Calculated properties

delafossite CuScO2 [R-3m, No. 166], at p = 4.5 GPa | DFT-PBEsol | theoretical smallest direct gap: 2.180 eV; vs experiment: CuScO2 (3-layer polytype, R-3m) at ambient pressure: optical gap = 3.88 eV (powder, UV-vis absorption spectra)
Ba2CuWO6 [I4/mmm] | SCAN | N(E) within ~0.2 eV of E_F: 0.239 states/eV per atom
TaP [P-62m, No. 189] | PET-OMat-S (machine-learned potential) | stiffness matrix element C44: 71.86 GPa
InBN2 [P3m1, No. 156] | PET-OMat-S (machine-learned potential) (remark: without LO-TO splitting) | maximum zone-center phonon frequency (no LO-TO splitting): 1126 cm-1
ordered Mg0.5Zn0.5Se0.5Te0.5 [Pmm2, No. 25], ε_biax = +1.5% in the (001) plane | PET-OMat-S (machine-learned potential) | lowest Γ-point phonon frequency excluding acoustic modes (imaginary reported as negative): 58.45 cm-1
Ni3PdCo3Fe [P-4m2, No. 115], -1.2% uniaxial strain parallel to [001] | SevenNet-0 (machine-learned potential) | E_strain: 0.439 meV/atom | longitudinal stress in uniaxial tension (+) or compression (−): -0.986 GPa
In2AlN3 [P63mc] | SevenNet-0 (machine-learned potential) | incompressibility: 142 GPa
WNb2VO8 [Pm], +3% uniaxial strain along [100] | DFT-r2SCAN | magnetization M: 0.21 μB/atom
BiSb3Se2Te4, freestanding sheet | DFT (LDA) | IP: 5.38 eV
tetragonal perovskite TiPbO3, [100] axis strained by +2.4%, remaining dimensions unchanged | GW (G0W0@PBE) | theoretical energy gap: 3.59 eV
SnPbGe2 [Cm] | PET-OMat-S (machine-learned potential) | mean atomic volume: 31.7 Å³/atom
AgYLiP2 [Pmmm, No. 47], -1% uniaxial strain parallel to [010] | vdW-DF-cx | N(E) within ~0.2 eV of E_F: 0.460 states/eV per atom | E_strain: 0.590 meV/atom | longitudinal stress in uniaxial tension (+) or compression (−): -0.945 GPa
PbSi5C6 [P31m] | PET-OMAD-S+D3(BJ) (machine-learned potential) | enthalpy of formation: 0.05 eV/atom
WMo3Co4 [P-6m2] | MACE-MPA-0 (machine-learned potential) | enthalpy of formation: 0.23 eV/atom
monoclinic LaTaO4 [P21/c], +1% uniaxial strain along [010] | PET-OMAD-S (machine-learned potential) | mean atomic volume: 14.4 Å³/atom; vs experiment: unstrained LaTaO4 (P21/c): volume = 13.58 Å³/atom (diffraction)
GeZrO4 [Cmmm, No. 65] | DFT (LDA) (remark: without LO-TO splitting) | maximum zone-center phonon frequency (no LO-TO splitting): 806 cm-1; vs experiment: GeZrO4 (I41/a): highest zone-centre phonon = 802 cm⁻¹ (powder, Raman spectroscopy)
Ti2N2S [Cmc21, No. 36] | SevenNet-l3i5+D3(BJ) (machine-learned potential) | arithmetic mean of the Voigt and Reuss shear moduli: 16.43 GPa | Young's modulus (Voigt–Reuss–Hill average): 43.16 GPa | Poisson's ratio (Voigt–Reuss–Hill average): 0.314 | longitudinal acoustic velocity (polycrystalline average): 4.443 km/s | shear sound speed (polycrystalline): 2.316 km/s | Debye temperature from elastic constants: 300.7 K
ordered HgS0.5Se0.5 [P3m1, No. 156], -3% biaxial strain in (0001), no Poisson relaxation | WC | E_strain: 20.11 meV/atom | half-trace of the in-plane stress tensor (compression negative): -4.074 GPa
AlIn2P2As [Imm2, No. 44] | DFT-PBEsol | directionally averaged hole effective mass (harmonic mean): 0.172 m_e
NbMo3N4 [P-6m2], -2% biaxial strain in the (10-10) plane | PET-OMat-S (machine-learned potential) | E_strain: 18.70 meV/atom | half-trace of the in-plane stress tensor (compression negative): -14.91 GPa
MoZrN2 [P-3m1, No. 164] | PET-OMat-S (machine-learned potential) (remark: without LO-TO splitting) | maximum zone-center phonon frequency (no LO-TO splitting): 529 cm-1
PdPt2Co2Fe5 [P4/mmm, No. 123] | DFT-PBEsol | mass density: 11.99 g/cc | average distance from each atom to its closest neighbor: 2.532 Å | lattice parameter a: 2.693 Å | lattice constant c: 17.06 Å | avg. NN distance at the Pd site (12 neighbors): 2.662 Å
BaBVO5 [P3221, No. 154] | DFT-r2SCAN | magnetization M: 0.00 μB/atom
ZrSi2 [Fddd, No. 70], +3% biaxial strain in (001), no Poisson relaxation | PET-OMAD-S (machine-learned potential) | E_strain: 22.43 meV/atom | half-trace of the in-plane stress tensor (compression negative): 6.925 GPa
CsAu3Se2 [P-3m1], -2.25% biaxial strain in the (10-10) plane | MACE-MPA-0+D3(BJ) (machine-learned potential) | mean atomic volume: 29.0 Å³/atom; vs experiment: unstrained CsAu3Se2 (P-3m1): volume = 29.64 Å³/atom (diffraction)
Zr3Sr2BaO9 [P-3m1, No. 164] | SevenNet-0 (machine-learned potential) (remark: without LO-TO splitting) | maximum zone-center phonon frequency (no LO-TO splitting): 801 cm-1
ordered Sn0.2Si0.8C [Cm, No. 8], [010] axis strained by +1%, remaining dimensions unchanged | GFN1-xTB (tight binding) | theoretical energy gap: 1.89 eV
InSbTe3 [R3m, No. 160] | PBE+D3(BJ) (remark: doubtful) | N(E) within ~0.2 eV of E_F: 0.176 states/eV per atom
Heusler FeRu2Si | DFT-PBEsol | N(E) within ~0.2 eV of E_F: 0.719 states/eV per atom | average electron speed at the Fermi level: 3.190 10⁵ m/s | spin polarization around the Fermi energy: 38.97 % | max. atomic spin moment m_s: 2.843 μB; vs experiment: ordered moment = 3.7 μB (Heusler, L21/B2, for Fe, 4.2 K)
AlSc2Y3N6 [P3m1, No. 156] | PET-OMat-S (machine-learned potential) | enthalpy of formation: -1.64 eV/atom
ReWNbS6, freestanding sheet, in-plane uniaxial ε = +1%, ⊥ shortest lattice translation | DFT-PBE | IP: 5.72 eV
W2GaCuO8 [P2, No. 3] | SevenNet-0 (machine-learned potential) | mean atomic volume: 11.3 Å³/atom